AlSb (F-43m), Ti on Al's site; HSE06; trap level E<sub>t</sub> − E<sub>v</sub> (+1/0) 0.15 eV; trap depth E<sub>c</sub> − E<sub>t</sub> (+1/0) 1.61 eV; trap level E<sub>t</sub> − E<sub>v</sub> (0/-1) 1.01 eV; trap depth E<sub>c</sub> − E<sub>t</sub> (0/-1) 0.75 eV
2H-WSe2 (P63/mmc), interstitial Zn; r2SCAN+rVV10 with HSE06 band edges (remark: further charges may be stable); number of singly occupied orbitals in the +2 charge state 0.00; number of singly occupied orbitals in the +1 charge state 1; number of singly occupied orbitals in the 0 charge state 0.00
krieselite (Al<sub>2</sub>GeO<sub>4</sub>F<sub>2</sub>), Al<sub>Ge</sub>; r2SCAN with HSE06 band edges (remark: further charges may be stable); E<sub>ZPL</sub> (electron capture, initial charge 0) 4.17 eV; lattice reorganization energy λ (e⁻ capture, initial q = 0) 1.59 eV; avg. phonon energy (e⁻ capture at q = 0) 71 meV; lower bound on the HR factor for electron capture at charge 0 22.3; classical CC-diagram barrier to nonradiative electron trapping by a defect of charge 0 1.06 eV; PL band maximum ħω_max for radiative capture of a CBM electron in charge state 0 2.59 eV
monoclinic BaMo<sub>2</sub>O<sub>16</sub>P<sub>4</sub> (P2<sub>1</sub>/c); r2SCAN+U; mean atomic volume 13 Å3/atom [lab value: volume 13.17 Å³/atom (diffraction)]
chalcopyrite ZnSnP2 (I-42d), (110) surface, ending in P over ZnSn; r²SCAN; outward relaxation of surface P atoms relative to the slab center 0.08 Å
ZnS, Ag migration by the interstitial mechanism, zinc-blende, charge +1; RPA+ on r2SCAN's orbitals (remark: this method missed its lab check); three-dimensional diffusion barrier 0.33 eV
MgW<sub>x</sub>Mo<sub>1−x</sub>O<sub>4</sub> (x = 0.65) (P2/c), statistically disordered mixed crystal; r²SCAN; mean atomic volume 11 Å3/atom
orthorhombic lanthanum dicyanamide (Cmcm), (001) facet, N termination above 2 C, from the bulk band edges; r²SCAN; EA 3.2 eV
monoclinic tin(II) monofluorophosphate (P2<sub>1</sub>/c), N<sub>O</sub>, crystallographic site 4e at (0.31, 0.19, 0.54), synthesis conditions most favoring the defect; r2SCAN+rVV10 with HSE06 band edges; charge-state +1 formation energy (E<sub>F</sub> at the VB maximum) 1.49 eV; charge-state 0 formation energy (E<sub>F</sub> at the VB maximum) 2.19 eV; charge-state -1 formation energy (E<sub>F</sub> at the VB maximum) 3.18 eV
YAg2 (I4/mmm), (101) surface, ending in Ag over Y; r²SCAN; outward relaxation of surface Ag atoms relative to the slab center -0.21 Å
monoclinic SnAg<sub>2</sub>SrSe<sub>2</sub>S<sub>2</sub> (C2), (20-1) facet, a half-occupied layer of Sr termination above S; r2SCAN+rVV10; mean in-plane tensile surface stress 0.0 N/m
Li8N2Te (I41md), self-trapped electron; r²SCAN (remark: no self-trapped carrier was found); energy gain of the trapped state over the delocalized state 0.00 eV
ZnAu2F8 (P21/c), interstitial F, in the growth that favours it most; r2SCAN with HSE06 band edges; charge-state 0 formation energy (E<sub>F</sub> at the VB maximum) 1.83 eV; charge-state -1 formation energy (E<sub>F</sub> at the VB maximum) 3.94 eV
perovskite yttrium chromite; r2SCAN+U; mean atomic volume 11 Å3/atom
monoclinic TaCuBaSe<sub>4</sub> (P2<sub>1</sub>/m), (102) facet, Se (out of 3 Se) termination above Cu, Ta, Ba, Se, 2 Se (out of 3 Se) and 3 Se, from the bulk band edges; HSE06; EA 3.5 eV
diamond cubic Si (Fd-3m), B on Si's site, in the growth that favours it most; r2SCAN with HSE06 band edges; charge-state 0 formation energy (E<sub>F</sub> at the VB maximum) 1.32 eV; charge-state -1 formation energy (E<sub>F</sub> at the VB maximum) 1.38 eV
CaTiF5 (C2/c), neutral Ca vacancy, Ca-rich; r2SCAN+U; defect formation energy 7.2 eV
Dion–Jacobson Ta<sub>3</sub>Ba<sub>2</sub>CsO<sub>10</sub>, Cs<sub>Ba</sub>; r2SCAN with HSE06 band edges (remark: further charges may be stable); number of singly occupied orbitals in the 0 charge state 1; number of singly occupied orbitals in the -1 charge state 0.00
monoclinic MgNa<sub>4</sub>TeO<sub>6</sub> (C2), N<sub>O</sub>, crystallographic site 4c, frac. coords. [0.2, 0.65, 0.71]; HSE06; trap level E<sub>t</sub> − E<sub>v</sub> (+1/0) 1.28 eV; trap depth E<sub>c</sub> − E<sub>t</sub> (+1/0) 3.33 eV; trap level E<sub>t</sub> − E<sub>v</sub> (0/-1) 2.98 eV; trap depth E<sub>c</sub> − E<sub>t</sub> (0/-1) 1.62 eV
pyroxene ZnCaGe<sub>2</sub>O<sub>6</sub>, (11-1) facet, Ge termination above O; r²SCAN; surface energy γ 1.0 J/m²
gamma-TeO2 (P212121), Fe on Te's site; r2SCAN with HSE06 band edges; photoluminescence linewidth at 300 K for recombination of a valence-band hole with the defect in charge state -2 0.65 eV
triclinic SnTiCa<sub>2</sub>Si<sub>2</sub>O<sub>10</sub> (P-1), Pr<sub>Ca</sub>; r2SCAN with HSE06 band edges (remark: further charges may be stable); photoluminescence linewidth at 300 K for recombination of a valence-band hole with the defect in charge state 0 0.70 eV
PbO2 (Pnma), (101) surface, ending in O over Pb; r²SCAN; outward relaxation of surface O atoms relative to the slab center 0.29 Å
tetragonal GaInAg<sub>2</sub>Se<sub>4</sub> (I-4), H<sub>i</sub>, at the defect's most favorable μ limit; r2SCAN+rVV10 with HSE06 band edges (remark: further charges may be stable); charge-state +1 formation energy (E<sub>F</sub> at the VB maximum) 0.77 eV; charge-state -1 formation energy (E<sub>F</sub> at the VB maximum) 3.11 eV
gallium(III) nitride, Br<sub>i</sub> diffusion, singly negative; r²SCAN; three-dimensional migration energy 1.38 eV
Mg2Cd2Te3Se (C2), Cd vacancy; r2SCAN+rVV10 with HSE06 band edges (remark: further charges may be stable); luminescence band width at 300 K for capture of an electron by the defect with charge -1 0.35 eV
cubic NbK<sub>6</sub>As<sub>3</sub>O (P2<sub>1</sub>3), Va<sub>O</sub><sup>0</sup>, O-rich conditions; r2SCAN+rVV10; defect formation energy 5.7 eV
rhombohedral LAO, lanthanum vacancy (Va<sub>La</sub>) diffusion, triply negative; RPA+ on r2SCAN's orbitals (remark: In 80 sites r2SCAN's value is 5.07 eV, so it may not be converged with the cell's size; not checked against measurements); barrier height for a single migration step of 3.79 Å (shortest jump length) 5.25 eV
tetragonal Sn<sub>2</sub>TiO<sub>4</sub> (P4<sub>2</sub>/mbc), (110) facet, Sn termination above O, from the bulk band edges; HSE06; EA 3.0 eV
monoclinic MgCu<sub>2</sub>SiSeS<sub>3</sub> (Cm), Va<sub>Se</sub>; r2SCAN with HSE06 band edges; trap level E<sub>t</sub> − E<sub>v</sub> (+2/0) 0.56 eV; trap depth E<sub>c</sub> − E<sub>t</sub> (+2/0) 2.12 eV; trap level E<sub>t</sub> − E<sub>v</sub> (0/-1) 2.01 eV; trap depth E<sub>c</sub> − E<sub>t</sub> (0/-1) 0.67 eV; trap level E<sub>t</sub> − E<sub>v</sub> (-1/-2) 2.46 eV; trap depth E<sub>c</sub> − E<sub>t</sub> (-1/-2) 0.22 eV
β-gallium(III) oxide (C2/m), O<sub>i</sub>-S<sub>O</sub> complex; HSE06; net magnetic moment of the defect with charge 0 0 μB; net magnetic moment of the defect with charge -2 0 μB
Bi2(SO4)3 (R-3), (0001) surface, ending in BiO3 over S3O3, from the bulk band edges; r²SCAN; EA 2.8 eV